Calculated properties

LaNi2Ge2 [I4/mmm] by MS2 → theoretical band gap 0.00 eV [lab value: band gap = 0 eV (a metal, no gap)]
orthorhombic CuCoNi2Al4 [Pmmm] by rVV10 → theoretical band gap 0.00 eV